[r²SCAN+rVV10] La3GeSb (Cmcm): elastic modulus c11 = 93.2 GPa, elastic modulus c12 = 34.4 GPa, elastic modulus c13 = 28.5 GPa, elastic modulus c22 = 53.1 GPa, elastic modulus c23 = 32.7 GPa, elastic modulus c33 = 116 GPa
[DFT (r2SCAN)] Zn2Ir4ZrGe (P4/mmm): number of 4d electrons per zirconium atom in filled states = 3.1, zirconium 4d band centre (filled states only, Fermi level at zero) = -3.53 eV, number of 5d electrons per iridium atom in filled states = 8.2, iridium 5d band centre (filled states only, Fermi level at zero) = -3.16 eV, number of 3d electrons per zinc atom in filled states = 9.9, zinc 3d band centre (filled states only, Fermi level at zero) = -7.60 eV
[r²SCAN+U] V3(PO4)4 (P21/c): elastic modulus c44 = 43.9 GPa, elastic modulus c55 = 31.2 GPa, elastic modulus c66 = 48.0 GPa, elastic modulus c15 = 16.2 GPa, elastic modulus c25 = -7.9 GPa, elastic modulus c35 = 6.4 GPa
[DFT (r2SCAN)] Pb2As2S5 (P21): atomic volume = 25 Å³ per atom; vs measured: volume = 23.64 Å³/atom (diffraction)
[DFT (r2SCAN)] Fe2Y7Te2 (Imm2): G-modulus = 34.1 GPa, tensile modulus = 85.3 GPa, Poisson coefficient = 0.25, volumetric mass density = 5.47 g/cm^3, bulk modulus B = 57.0 GPa, universal anisotropy factor AU = 0.17
[DFT (r2SCAN)] InBa2TlO5 (Ima2): average QTAIM atomic volume of Tl = 21.8 Å3, average QTAIM atomic volume of Ba = 23.7 Å3, average QTAIM atomic volume of In = 11.4 Å3, average QTAIM atomic volume of O = 15.0 Å3
[DFT (r2SCAN)] HfZrMoZn (P4mm): shortest Hf–Mo bond length = 2.84 Å, shortest Zr–Mo bond length = 2.86 Å, shortest Hf–Zn bond length = 2.90 Å
[r²SCAN+rVV10] ThLa2K3S6 (C2/m): number of 3p electrons per potassium atom in filled states = 6.0, potassium 3p band centre (filled states only, Fermi level at zero) = -15.41 eV, number of 5d electrons per lanthanum atom in filled states = 1.8, number of 4f electrons per lanthanum atom in filled states = 0.2, lanthanum 4f band centre (filled states only, Fermi level at zero) = -3.64 eV, number of 6d electrons per thorium atom in filled states = 2.4
[r²SCAN+U+rVV10] CuTl2I2F2 (P-1): atomic volume = 26 Å³ per atom
[DFT (r2SCAN)] GaNi3Nb2 (P63/mmc): reflectance at 450 nm = 59 %, reflectance at 550 nm = 59 %, reflectance at 633 nm = 61 %, reflectance at 650 nm = 61 %
[DFT (r2SCAN)] Pt4Ni3Ti2 (C2/m): Ti 3d projected DOS at the Fermi level (states/eV per Ti atom) = 0.80, Ni 3d projected DOS at the Fermi level (states/eV per Ni atom) = 0.87, Pt 5d projected DOS at the Fermi level (states/eV per Pt atom) = 0.38
[r²SCAN+rVV10] RaH4S3 (Pmc21): E_form = -0.7 eV atom⁻¹
[r²SCAN+rVV10] MnN4H8Cl2 (dichlorobis(hydrazine)manganese(II)) (C2/m): shortest N–H bond length = 1.02 Å, shortest Mn–N bond length = 2.26 Å, shortest H–Cl bond length = 2.43 Å
[DFT (r2SCAN)] Al2CoSc (Cmcm): absorptive part ε2 of the interband dielectric function averaged from 800 to 2500 nm = 31
[DFT (r2SCAN)] AgPd6Ca5 (Immm): worst-axis ρ0λ = 17.7 ×10⁻¹⁶ Ω m²
[DFT (r2SCAN)] Y5ScPd6 (Immm): lightness (L*) = 75, CIELAB a* = 6, yellowness (b*) = 17, colour coordinate C* (CIELAB) = 18